{"formula": "tetragonal MoNi₄ intermetallic", "sg": "I4/m, No. 87", "case": "(101) surface, spin-unpolarized", "xc": "r2SCAN", "surface energy [J/m2]": 3.0}
{"formula": "rhombohedral Ac₂PbTe (actinium lead telluride)", "sg": "R3̄m, No. 166", "case": "(101̄4) surface", "xc": "RPBE", "adsorption energy of H by RPBE [eV]": 0.15, "adsorption energy of CO by RPBE [eV]": -0.52, "adsorption energy of H less that of CO by RPBE [eV]": 0.67}
{"formula": "monoclinic sodium yttrium oxide", "sg": "C2/m, No. 12", "xc": "r2SCAN", "calculated band gap [eV]": 5.1}
{"formula": "Ta-doped MoSe₂ (10^20 cm⁻³) grown at 1050 °C with an anion share of 0.3", "xc": "VASP (PBEsol)", "remark": "an upper limit", "log10 of the compensating charge per cm³": 12}
{"formula": "monoclinic Ce2 H3 N3", "sg": "Pm, No. 6", "case": "(001) surface, alternative termination", "xc": "r²SCAN+rVV10", "remark": "may be polar", "surface energy [J/m2]": 0.7}
{"formula": "rhombohedral Cl1 H1 La1", "sg": "R3̄m, No. 166", "xc": "r²SCAN+rVV10", "formation energy [eV/atom]": -1.7}
{"formula": "trigonal SrAl₂H₂ (strontium aluminum hydride)", "sg": "P3̄m1, No. 164", "case": "(011̄1) surface", "xc": "r²SCAN+rVV10", "work function [eV]": 3.7}
{"formula": "tetragonal ThScSb (thorium scandium antimonide)", "sg": "I4/mmm, No. 139", "case": "(001) surface", "xc": "RPBE", "adsorption energy of whole N2 in RPBE [eV]": -1.05}
{"formula": "Mg2NbN3", "sg": "Immm", "xc": "r2SCAN", "formation energy [eV/atom]": -1.2}
{"formula": "tetragonal Ti₅Rh₄Bi₂ intermetallic", "sg": "I4/mmm, No. 139", "xc": "r²SCAN+rVV10", "formation energy [eV/atom]": -0.6}
{"formula": "WS2, doped with 10^20.5 cm⁻³ Nb, grown at 1100 °C with anion share 1", "xc": "VASP (PBEsol)", "remark": "an upper limit", "log10 of the compensating charge per cm³": 12}
{"formula": "orthorhombic bismuth indate", "sg": "Pnma, No. 62", "xc": "r2SCAN", "binding energy of a hydrogen-like donor [meV]": 5.46, "orbital radius of a hydrogen-like donor [Å]": 27.2, "static permittivity that screens a point charge": 49.5}
{"formula": "hole carrier in the corundum phase of In₂O₃ with applied lattice strains of −1% and +1%", "xc": "Our DFT code (PBEsol with a tuned U)", "self-trapping energy [eV]": 0.149, "hopping barrier [eV]": 0.308, "optical depth [eV]": 1.37}
{"formula": "tetragonal H1 Mo1 O4 Rb3", "sg": "I4/mcm, No. 140", "xc": "r2SCAN", "volume [Å³/atom]": 21}
{"formula": "Pt(111) surface under −2% strain at 170 °C and 1000 Pa", "xc": "Our DFT code (PBE)", "lowest exchange energy with the second layer [eV]": 0.00, "barrier of O + H [eV]": 0.97, "barrier of OH + H [eV]": 0.22, "log10 of the cleaning time in seconds": -2.07}
{"formula": "tetragonal KLiO (potassium lithium oxide)", "sg": "P4/nmm, No. 129", "xc": "optB86b-vdW", "density [g/cm³]": 2.64, "energy above competing phases [meV/atom]": 7}
{"formula": "tetragonal NaCuH₂ (sodium copper hydride)", "sg": "I4̄2d, No. 122", "xc": "r2SCAN", "formation energy [eV/atom]": -0.1}
{"formula": "triclinic Cs₂SnO₂ (cesium tin oxide)", "sg": "P1̄, No. 2", "xc": "r²SCAN+rVV10", "density [g/cm³]": 5.06, "cohesive energy [eV/atom]": 3.72}
{"formula": "+0.4%-strained GaAs with germanium doping of 2×10¹³ cm⁻³", "xc": "effective-mass theory with HSE06 parameters and dopant level, in ionisation statistics", "freeze-out temperature [K]": 38.3}
{"formula": "CaBe2Ge2-type YIr₂Si₂", "xc": "PBEsol", "formation energy [eV/atom]": -1.1}
{"formula": "hexagonal Y₅In₃ intermetallic", "sg": "P6₃/mcm, No. 193", "xc": "PBE", "net magnetic moment [μB/atom]": 0.0}
{"formula": "monoclinic K2 O4 P1", "sg": "C2/m, No. 12", "xc": "HSE06", "calculated least direct gap [eV]": 5.98}
{"formula": "monoclinic La2 O4 P1 Th1", "sg": "P2/m, No. 10", "xc": "r2SCAN", "formation energy [eV/atom]": -3.4}
{"formula": "Ni-decorated Zr Σ7(213̄0) boundary (2 solute atoms)", "xc": "PBE", "boundary energy [J/m²]": -0.598, "segregation energy [eV per solute]": -1.61, "segregation energy of the least bound solute [eV]": -1.81}
{"formula": "HoNiSb2", "sg": "P4/nmm", "xc": "r2SCAN", "formation energy [eV/atom]": -0.7}
{"formula": "orthorhombic RbPbBiF₆ (rubidium lead bismuth fluoride)", "sg": "Imm2, No. 44", "xc": "r2SCAN", "calculated least direct gap [eV]": 5.46}
{"formula": "TlMo6S8", "sg": "R-3", "xc": "r2SCAN", "density [g/cm³]": 5.82, "energy above competing phases [meV/atom]": 35, "cohesive energy [eV/atom]": 4.72, "states at Fermi level [per eV per atom]": 0.61}
{"formula": "triclinic Se7 Si3 Te3 Tl8", "sg": "P1, No. 1", "xc": "HSE06+D3", "calculated band gap [eV]": 1.4}
{"formula": "trigonal N2 S1 Zr2", "sg": "P3̄m1, No. 164", "xc": "HSE06", "calculated least direct gap [eV]": 2.62}
{"formula": "monoclinic NdRuSi₂ (neodymium ruthenium silicide)", "sg": "P2₁/m, No. 11", "xc": "r2SCAN", "volume [Å³/atom]": 18, "lab value": "volume = 18.17 Å³/atom (diffraction)"}
{"formula": "tetragonal BaLa₂ZnO₅ (barium lanthanum zinc oxide)", "sg": "I4/mcm, No. 140", "xc": "r2SCAN", "remark": "without LO-TO splitting", "highest zone-center phonon frequency [cm-1]": 622}
{"formula": "orthorhombic La₃Tl₅ intermetallic", "sg": "Cmcm, No. 63", "case": "(111) surface", "xc": "r2SCAN", "surface energy [J/m2]": 0.7}